Calculated properties

ordered Sc0.6Ga0.4N (space group C2/m, #12)
functional: PET-MAD-S 1.6 (machine-learned potential)
volume: 10.6 Å³/atom

ordered HgSe0.25S0.75 (space group P-43m, #215)
functional: DFT-PBEsol
volume: 26.3 Å³/atom

ordered Mg0.5Hg0.5Cl2 (space group P-4m2, #115), under 1 GPa pressure
functional: r²SCAN+D4
volume: 23.9 Å³/atom

Sn5Cd3S8 (space group Fmm2, #42)
functional: rev-vdW-DF2
volume: 24.8 Å³/atom

AlGa3TlN5 (space group R3m, #160)
functional: DFT-PBEsol
volume: 12.2 Å³/atom

NaCl-type tin monosulfide
functional: DFT-PBEsol
volume: 23.6 Å³/atom
expt.: volume = 24.39 Å³/atom (diffraction)

Li6CoCl8 (space group Fm-3m)
functional: MACE-MPA-0 (machine-learned potential)
volume: 18.5 Å³/atom
expt.: volume = 17.99 Å³/atom (diffraction)

Mo2S3Se (space group P3m1), -3% uniaxial strain along [1-100]
functional: PBE+D3(BJ)
volume: 17.5 Å³/atom